Q: What does PBE+D3 give for MgZn3O4 in Pmc21 (Pmc21 order with 33% unlike pairs) (remark: doubtful: it includes the strain energy of another functional's geometry)?
A: The energy relative to the Pmn21 order is -0.756 meV/atom.

Q: What does PET-MAD-S 1.6 (machine-learned potential) give for Bi2Ba2O2Se3 in C2/m, #12 (-0.75% uniaxial strain along [010])?
A: The volume is 26.9 Å³/atom.
In experiments on unstrained Bi2Ba2O2Se3 (P21/c), the volume is 26.45 Å³/atom (295 K, diffraction).

Task: estimate the r2SCAN result for B33 NiZr in Cmcm, #63 (at 5 GPa).
Answer: calculated band gap 0.00 eV
When NiZr (CrB type, Cmcm) at ambient pressure is measured, the band gap is 0 eV (a metal, no gap).

Q: What does PBEsol give for Al3GaZn2O8 in Cm, #8 (+3% uniaxial strain along [010])?
A: The longest distance from Zn to its first shell of neighbours is 1.963 Å and the mean transverse strain is -1.072 %.

Q: What does PBEsol give for Ga2Nb3Ta3 in Pmm2, #25?
A: The formation energy is -0.16 eV/atom.

Q: What does PBEsol give for B2NAs in P-4m2, #115 (-0.5% biaxial strain in the (110) plane)?
A: The lowest optical phonon at the zone centre (negative if imaginary) is 303.1 cm⁻¹.

Task: estimate the r2SCAN result for Ti2CaBaO6 in P4/mmm, #123 (+1% uniaxial strain along [110]).
Answer: mean electron effective mass 0.63 m_e

Q: What does BLYP give for Ni3Pd3Na2Ge4 in P6/mmm, #191?
A: The calculated band gap is 0.00 eV.

Task: estimate the PBEsol result for SnSiO4 in P21/c, #14 (at 8 GPa).
Answer: volume 9.5 Å³/atom

Q: What does PBE give for Ti5Se4 in I4/m, #87 (+1.5% biaxial strain in the (001) plane)?
A: The density of states within about 0.2 eV of the Fermi level is 0.792 states/eV per atom, the energy relative to the unstrained cell is 4.386 meV/atom and the mean in-plane stress, positive in tension is 2.363 GPa.

Task: estimate the PBE result for HfZrCa2O6 in P4/mmm, #123.
Answer: lowest optical phonon at the zone centre (negative if imaginary) -165.2 cm⁻¹

Q: What does PBE give for SnZrSr2O6 in P4/mmm, #123?
A: The mean electron effective mass is 0.32 m_e.

Q: What does LDA give for CuAu-ordered Ga2PAs?
A: The calculated smallest direct gap is 1.097 eV.
In experiments on GaP0.5As0.5 (alloy, F-43m), the smallest direct gap is 2.04 eV (polycrystal, 1e+17 carriers per cm³, 300 K, electroreflectance).

Q: What does PET-MAD-S 1.6 (machine-learned potential) give for Zn4S3Te in P3m1?
A: The elastic constant C44 is 26.50 GPa, the Poisson's ratio (Hill average) is 0.297, the longitudinal speed of sound in a polycrystal is 4.802 km/s, the transverse speed of sound in a polycrystal is 2.580 km/s and the elastic Debye temperature is 307.4 K.

Q: What does PBE give for MoWN2 in C2/m, #12 (-1% uniaxial strain along [010])?
A: The lattice constant a is 12.53 Å, the lattice constant b is 2.826 Å, the lattice constant c is 7.598 Å, the density is 12.68 g/cm³, the mean distance to the nearest neighbour is 2.170 Å and the shortest distance from W to its first shell of neighbours is 2.155 Å.

Q: What does PBE+U give for TiFeRuO5 in P-1?
A: The lattice constant a is 5.127 Å, the lattice constant b is 5.481 Å and the lattice constant c is 7.215 Å.